Simulation summary

Ni2SeTe, sheet / HSE / calculated electronic band gap 0.00 eV
monoclinic Mo4W3Al [P2] / r²SCAN / calculated electronic band gap 0.00 eV
alpha-germanium monoselenide, under biaxial strain of -2.4% in the (100) plane, other dimensions fixed / GLLB-SC / calculated electronic band gap 0.58 eV; vs lab value: unstrained GeSe (Pnma): band gap = 1.0 eV (single crystal, optical absorption)
monoclinic ZrO2 [P21/c], +1.5% biaxial strain in the (001) plane / GGA-PBEsol / calculated electronic band gap 3.55 eV; vs lab value: unstrained ZrO2 (monoclinic, P21/c): band gap = 5.83 eV (direct)
orthorhombic NiPtIr2Si4 [Amm2], biaxially strained by -2.4% in the (010) plane / GGA-PBE / calculated electronic band gap 0.00 eV
tetragonal bismuth oxyselenide (Bi2O2Se) [I4/mmm], pressure: 1.5 GPa / GGA-PBE / calculated electronic band gap 0.44 eV
α-copper indium diselenide / HSE (remark: doubtful: the step to a band edge, which was taken from another method's bands, may not hold here) / calculated electronic band gap 0.77 eV; vs lab value: band gap = 1.04 eV (298 K)
trigonal ZnMg5O6 [P31m], biaxially strained by +3% in the (10-10) plane / HSE06@PBE / calculated electronic band gap 4.56 eV
Ga3AlP4 [P-4m2], on the lattice of Ga3AlAs4 / HSE06@PBE / calculated electronic band gap 1.60 eV
orthorhombic Ni4As3Bi [Pmm2], uniaxial [100] strain of -0.5% / r²SCAN / calculated electronic band gap 0.00 eV
Sn2SSe, two-dimensional (2D) nanosheet / HSE03 / calculated electronic band gap 1.48 eV
rhombohedral NbHfCN [R3m], uniaxial [0001] strain of -0.5% / RPBE / calculated electronic band gap 0.00 eV
monoclinic AlIn3Cu4O8 [C2/m], under biaxial strain of +1.5% in the (001) plane, other dimensions fixed / vdW-DF-cx / calculated electronic band gap 0.39 eV
cubic rubidium bromide (RbBr) [Fm-3m], fixed RbCl cell / B3LYP / calculated electronic band gap 6.35 eV; vs lab value: unstrained RbBr (rocksalt, Fm-3m): band gap = 7.4 eV
α-lithium aluminum oxide / HSE06+D3(BJ) / calculated electronic band gap 8.02 eV
rhombohedral yttrium orthoaluminate (YAlO3) [R-3c], biaxially strained by +0.5% in the (0001) plane / HSE06@PBE / calculated electronic band gap 7.02 eV
cubic AlCa2AsO6 [Fm-3m], pressure: 6 GPa / PBE0@PBE / calculated electronic band gap 5.11 eV
trigonal NiMnSbI [P3m1], fixed FeNiSbI cell / GGA-PBEsol / calculated electronic band gap 0.00 eV
trigonal SnZrHfS6 [P3m1] / GGA-PBEsol / calculated electronic band gap 0.00 eV
trigonal AlGa7P8 [P3m1], under biaxial strain of -3% in the (0001) plane, other dimensions fixed / HSE06@PBE / calculated electronic band gap 1.96 eV
orthorhombic ZrTaGe2O8 [Pmm2] / PBE+D3(BJ) / calculated electronic band gap 0.00 eV
YCl [Pm-3m] / r2SCAN+D3(BJ) / calculated electronic band gap 0.00 eV
rhombohedral SiGe [R-3m] / HSE / calculated electronic band gap 0.98 eV; vs lab value: Si0.5Ge0.5 (alloy, amorphous): optical gap = 1.43 eV (film, hydrogenated a-Si,Ge:H, about 50 at.% Ge, magnetron sputtered, Tauc plot)
rhombohedral sodium tetrachloroindate (NaInCl4) [R-3m], pressure: 1.5 GPa / HSE06@PBE / calculated electronic band gap 3.10 eV
monoclinic SnSi2O6 [C2] / HSE06@PBE / calculated electronic band gap 5.22 eV
orthorhombic AgYS2O8 [Amm2], pressure: 10 GPa / LDA / calculated electronic band gap 2.83 eV
rhombohedral NbTaLi2O6 [R-3], uniaxial [0001] strain of +1.5% / HSE06@PBE / calculated electronic band gap 4.68 eV
orthorhombic AlMo3 [Immm], shear strain of +3% between the [010] and [001] directions / GGA-PBE / calculated electronic band gap 0.00 eV; vs lab value: unstrained AlMo3 (Pm-3n): band gap = 0 eV (a metal, no gap)
GaAl5Sb6 [Pm], +1.12% shear strain between [010] and [100] / HSE06@PBE / calculated electronic band gap 1.45 eV
hexagonal tungsten disulphide (WS2) [P6_3/mmc], under biaxial strain of +1.6% in the (0001) plane, other dimensions fixed / PBEsol0 / calculated electronic band gap 2.06 eV; vs lab value: unstrained WS2 (P63/mmc): band gap = 1.49 eV (scanning tunnelling spectroscopy)
orthorhombic CoNaF4 [Cmmm], biaxially strained by -0.5% in the (001) plane / GGA-PBEsol / calculated electronic band gap 0.42 eV
hexagonal silicon pyrophosphate (SiP2O7) [P6_3/m], biaxially strained by -1.5% in the (0001) plane / GGA-PBEsol / calculated electronic band gap 6.10 eV